Calculations on monoclinic C₂H₉N₁₁O₈ [No. 15] (external pressure of 0.5 GPa) with DD-r²SCANH yield a theoretical minimum vertical band gap of 6.444 eV.
Calculations on monoclinic CdGa₄Se₇ [No. 15] with B3PW91 yield a theoretical minimum vertical band gap of 1.281 eV.
Calculations on trigonal SrVAsO₆ [No. 149] (lattice parameters set to BaVAsO₆ values) with r²SCAN+rVV10 yield a theoretical minimum vertical band gap of 2.070 eV.
Calculations on 2H-CuAlO₂ ((101̄0) in-plane biaxial strain of +1.5%) with DFT-r2SCAN yield a theoretical minimum vertical band gap of 2.833 eV.
With GW (G0W0 from r²SCAN), we obtain for orthorhombic Rb₂TlPO₄ [No. 44] a theoretical minimum vertical band gap of 5.877 eV and a median ħω of optical transitions of 12.20 eV.
With r²SCANh, we obtain for InSbP2O8 [C2/m] a theoretical minimum vertical band gap of 3.769 eV and a median ħω of optical transitions of 11.14 eV.
With DSH, we obtain for hexagonal NaGaPH [No. 186] a theoretical minimum vertical band gap of 3.606 eV and a median ħω of optical transitions of 6.008 eV.
Calculations on scheelite CaWO₄ (strained +6.75% in shear between [110] and [001]) with DFT-HSE06 yield a theoretical minimum vertical band gap of 5.572 eV and a median ħω of optical transitions of 10.05 eV.
Calculations on CTe2 [P42/mnm] with DD-PBE0+SOC yield a theoretical minimum vertical band gap of 2.101 eV.
With DFT (LDA), we obtain for rhombohedral InGeTe₃ [No. 148] ((0001) in-plane biaxial strain of -4.5%) (remark: doubtful: the gap is so narrow that the bands may be crossed or inverted) a theoretical minimum vertical band gap of 0.095 eV.
Calculations on SrCa3Po4 [Pm-3m] (+1% biaxial strain in the (110) plane) with HSEsol yield a theoretical minimum vertical band gap of 2.067 eV and a median ħω of optical transitions of 5.011 eV.
With DSH, we obtain for ZrSe2O6 [P-3m1] a theoretical minimum vertical band gap of 6.807 eV.
With M06-SX, we obtain for monoclinic Mg₂Cd₄Se₄TeS [No. 8] a theoretical minimum vertical band gap of 2.102 eV and an orientationally averaged effective hole mass (harmonic average) of 0.382 mₑ.
Calculations on 4H-ZnSe [P63mc] (started as P63mc (form 2)) with DFT-r2SCAN yield a theoretical minimum vertical band gap of 1.894 eV. Experiment gives ZnSe (F-43m) a band gap of 2.6 eV (0 K).
With PBE0, we obtain for tetragonal Pb₂SnZr₃O₉ [No. 123] (lattice parameters set to Pb₂SnTi₃O₉ values) a theoretical minimum vertical band gap of 3.659 eV.
With GW (G0W0 from HSE06), we obtain for rhombohedral InSc₂Al₄N₇ [No. 160] ((0001) in-plane biaxial strain of -1%) a theoretical minimum vertical band gap of 2.989 eV.
With rev-vdW-DF2, we obtain for monoclinic SOBr₂ [No. 14] (external pressure of 1 GPa) a theoretical minimum vertical band gap of 2.280 eV.
With HSE06+D3(BJ), we obtain for hexagonal Sb₂Si₃S₉ [No. 176] (+2% biaxial (0001) strain at constant perpendicular cell length) a theoretical minimum vertical band gap of 2.881 eV.
With DFT-HSE06, we obtain for Be2Zn2STe3 [R3m] (+1.12% shear strain between [11-20] and [0001]) a theoretical minimum vertical band gap of 1.681 eV, an E_strain of 0.273 meV per atom and a tangential stress of 0.335 GPa.
Calculations on orthorhombic Al₅Sb₃Te₃ [No. 25] (+1.5% biaxial (001) strain at constant perpendicular cell length) with DFT-HSE06 yield a theoretical minimum vertical band gap of 1.552 eV, an E_strain of 3.793 meV per atom and a mean biaxial stress (tension positive) of 1.299 GPa.
With PBE0, we obtain for rhombohedral HgS [No. 160] (lattice parameters set to CdS values) a theoretical minimum vertical band gap of 1.023 eV. As measured, unstrained HgS (red HgS, P3121) has a band gap of 2.1 eV.
With HSE06+D3(BJ), we obtain for monoclinic C₁₂H₈AgN₅O₃ [No. 5] (external pressure of 3 GPa) a theoretical minimum vertical band gap of 3.025 eV and an orientationally averaged effective hole mass (harmonic average) of 4.006 mₑ.
Calculations on tetragonal ZrSnS₄ [No. 115] (-3% [001] uniaxial strain, lateral dimensions fixed) with SCAN0 yield a theoretical minimum vertical band gap of 2.724 eV.
With DFT-HSE06, we obtain for monoclinic In₄B₂N₄AsP [No. 8] a theoretical minimum vertical band gap of 0.430 eV and an orientationally averaged effective hole mass (harmonic average) of 0.136 mₑ.
With DD-RSH-CAM, we obtain for hexagonal Kr [No. 194] (external pressure of 1 GPa) a theoretical minimum vertical band gap of 12.07 eV. As measured, Kr (solid, Fm-3m) at ambient pressure has a band gap of 11.6 eV (single crystal).
With DFT-HSE06, we obtain for YLuAl2O6 [P-3m1] (-1% uniaxial strain along [1-100]) a theoretical minimum vertical band gap of 5.724 eV.
Calculations on tetragonal BaAgPTe₄ [No. 82] with B3LYP yield a theoretical minimum vertical band gap of 2.002 eV and a median ħω of optical transitions of 4.799 eV.
Calculations on C7H7ClO4 [P-1] (+1.5% biaxial strain in the (010) plane) with DFT (LDA) yield a theoretical minimum vertical band gap of 2.796 eV.
With MN15, we obtain for trigonal HgGeTeO₆ [No. 149] a theoretical minimum vertical band gap of 5.205 eV.
With HISS, we obtain for C24H56BiI9N4 [P-1] (+1.5% uniaxial strain along [010]) a theoretical minimum vertical band gap of 3.170 eV and an orientationally averaged effective hole mass (harmonic average) of 2.908 mₑ. As measured, unstrained C24H56BiI9N4 (P-1) has an optical gap of 1.58 eV (absorption onset).
Calculations on MgAl₂O₄ spinel (under uniaxial strain of -0.75% in the [111] direction) with r²SCAN-L yield a theoretical minimum vertical band gap of 5.833 eV.
With evGW0@r²SCAN, we obtain for tetragonal Cs₂GeCl₃Br [No. 107] (lattice parameters set to Cs₂SnCl₃Br values) a theoretical minimum vertical band gap of 3.598 eV.